Simulation summary

When ZnRhMg [I4/mmm, #139] is calculated with r2SCAN, the N(E) within ~0.2 eV of EF is 0.416 states/eV per atom.

When a freestanding sheet of chromium(III) iodide [R-3, #148] (2 layers) is calculated with vdW-DF2, the magnetization M is 0.8 Bohr magnetons per atom.

We ran MVS on a (1 1 0)-oriented surface of stishovite (silicon dioxide) (8.9 Å film) and found that its electron affinity χ is 3.4 eV. Experimentally, SiO2 (amorphous) has an electron affinity of 0.9 eV (298 K).

When the silicon(0 1 0) surface [P21/m, #11] (3.8 Å film, hydrogen-capped) is calculated with HSE06, the ionization potential (IP) is 6.1 eV.

When the (110) surface of Pb6S5Te [P2/m] (7.3 Å film) is calculated with HSEsol+SOC, the electron affinity χ is 4.2 eV.

We ran HSE06 on the RbFr4Br5(0 1 0) surface [Immm, #71] (10.9 Å film) and found that its ionization potential (IP) is 6.3 eV.

We ran r2SCAN+rVV10 on a neutral Br monovacancy (VBr) in Cs2PoBr6 [Fm-3m, #225] (36-atom cell) and found that its cell spin magnetic moment is 1 Bohr magnetons and its highest spin magnetic moment among all atomic sites is 0.357 Bohr magnetons.

When a neutral P vacancy (site 2 of 4) in Ga6P4AsSb [Pm] (24-atom cell, from the pure elements) is calculated with r2SCAN, the E_form is 3.3 eV.

When Li3PO4 [I-42m] is calculated with LDA, the VRH shear modulus G is 43.47 GPa, the VRH-averaged elastic modulus E is 110.9 GPa, the elastic constant C11 is 123.9 GPa, the elastic constant C12 is 53.71 GPa, the elastic constant C13 is 68.84 GPa and the elastic constant C33 is 112.1 GPa.

When the Cd3MgSSe3(0 1 0) surface [Cm, #8] (6.4 Å film) is calculated with PBEsol+D3(BJ), the calculated Eg is 2.0 eV.

When a Ga-on-Zn substitution (GaZn) in Zn4B6O13 [I-43m, #217] (1 in 8) is calculated with HSE06, the calculated largest energy gap near the Fermi level is 3.504 eV, the calculated energy gap between occupied and unoccupied states is 1.405 eV, the cell spin magnetic moment is 1 Bohr magnetons and the highest spin magnetic moment among all atomic sites is 0.186 Bohr magnetons. Experimentally, undoped Zn4B6O13 (I-43m) has a band gap of 5.71 eV (UV cutoff edge in transmission).

When an Al-on-Ni substitution (AlNi) in Ni4Mg3P4 [C2/m, #12] (1 in 12) is calculated with PBEsol, the N(E) within ~0.4 eV of EF is 0.376 states/eV per atom.

We ran r2SCAN on CdSn4Te5 [I4] and found that its cell volume per atom is 31 Å³ per atom.

We ran PBEsol on AlTi4GeN2 [P-6m2, #187] and found that its formation energy from the elements is -1.3 eV per atom.

We ran PBEsol on AlZnCuPd [P4mm, #99] and found that its N(E) within ~0.4 eV of EF is 0.274 states/eV per atom.

When the (100) surface of Ba2Au5Ga [I4mm] (16.3 Å film) is calculated with optB88-vdW, the WF is 4.1 eV.

When a Ge-on-Si substitution (GeSi) (next to 2 Si) in Y3Si4 [Cmcm, #63] (1 in 16) is calculated with HISS, the N(E) within ~0.4 eV of EF is 0.270 states/eV per atom.

We ran TM on Fe substituting for Sb (site 2 of 4) in Sb4Te3 [R-3m] (1 in 32) (remark: doubtful: it includes the strain energy of another functional's geometry) and found that its substitutional energy is 0.7 eV.

We ran optB88-vdW on Ir2Ni8Zn [C2/m] and found that its calculated Eg is 0.0 eV.

We ran r2SCAN on the PdRu3Zr2Si3(0 1 0) surface [Amm2, #38] (21.7 Å film) and found that its WF is 3.7 eV.

When Rh5Lu2B4 [Fmmm, #69] is calculated with WC, the N(E) within ~0.4 eV of EF is 0.325 states/eV per atom.

When a neutral Co-on-P antisite (CoP) in MoCoP2 [P63/mmc, #194] (32-atom cell) is calculated with r2SCAN, the average displacement of first-nearest-neighbor atoms away from the defect site is 0.131 Å and the maximum host-atom displacement is 0.220 Å.

When Pd5Cu2Sb [I4/mmm] is calculated with SevenNet-0 (machine-learned potential) (remark: doubtful: it relaxed to a cell whose proportions differ from the given one's by over 8%), the VRH shear modulus G is 35.58 GPa, the VRH-averaged elastic modulus E is 99.46 GPa, the elastic constant C11 is 220.2 GPa, the elastic constant C12 is 109.9 GPa, the elastic constant C13 is 155.8 GPa and the elastic constant C33 is 176.7 GPa.

When a Si-on-Al substitution (SiAl) (next to 11 Al and 1 Ni) in Al8Ni [I4/mmm, #139] (1 in 24) is calculated with WC, the N(E) within ~0.4 eV of EF is 0.390 states/eV per atom.